Crystal & Space group & System & Theory & Remark & Result & measured \\
\hline
RbAg$_2$RhF$_6$ & R$\bar{3}$ & -0.8% (11$\bar{2}$0) biaxial strain & HSE06 & - & calculated band gap 3.6 eV & - \\
AlVO$_4$ & P2/c & - & HSE06 & - & formation energy -2.6 eV per atom & - \\
Ta$_2$GeC & R3m & - & HSE06 & - & volume 14 Å³ per atom & - \\
Sr$_2$AgCuS$_4$ & C2/m & - & HSE06 & - & calculated band gap 0.9 eV & - \\
ScAlSb2S6 & R3m & - & r2SCAN+D3(BJ) & - & formation energy -1.0 eV per atom & - \\
Zr2CO & R-3m & at 6 GPa & r2SCAN+rVV10 & - & volume 12 Å³ per atom & - \\
Ni$_2$SnO$_4$ & Fd$\bar{3}$m & - & PBEsol & not the ground state & shear modulus (Hill average) 47.59 GPa; Young's modulus (Hill average) 131.5 GPa; elastic constant C11 226.4 GPa; elastic constant C12 164.6 GPa; elastic constant C44 63.52 GPa; highest zone-centre vibration of the computed cell 601.3 cm⁻¹ & - \\
MgTiAuPd & F-43m & - & HSE06 & - & calculated band gap 0.0 eV & - \\
CaPdZn & Imma & - & optB88-vdW & - & volume 19 Å³ per atom & - \\
Zr3SiSe & Cmcm & - & PBEsol & - & volume 20 Å³ per atom & - \\
Sr$_2$GeO$_4$ & I4/mmm & - & HSE06 & - & calculated band gap 4.5 eV & - \\
layered antiperovskite Na$_4$OI$_2$ & - & - & AM05 & - & volume 25 Å³ per atom & volume = 24.67 Å³/atom (diffraction) \\
WGe$_2$ & I4/mmm & - & vdW-DF & - & density of states within about 0.2 eV of the Fermi level 0.347 states/eV per atom; mean Fermi velocity 4.468 10⁵ m/s & - \\
LiZrIrNi & F$\bar{4}$3m & - & r2SCAN & - & density of states within about 0.2 eV of the Fermi level 0.322 states/eV per atom; mean Fermi velocity 3.424 10⁵ m/s & - \\
K$_2$MgZnAu$_2$Se$_4$ & C222 & - & PBEsol & doubtful: the cell and its end members may not have kept one structure & energy of mixing from KMgAuSe2 and KZnAuSe2 in the P2/c structure 4.094 meV/atom & - \\
ordered Sn$_{0.4}$Si$_{0.2}$Ge$_{0.4}$ & R3m & P = 2 GPa & vdW-DF3-opt1 & - & density of states within about 0.2 eV of the Fermi level 0.106 states/eV per atom & - \\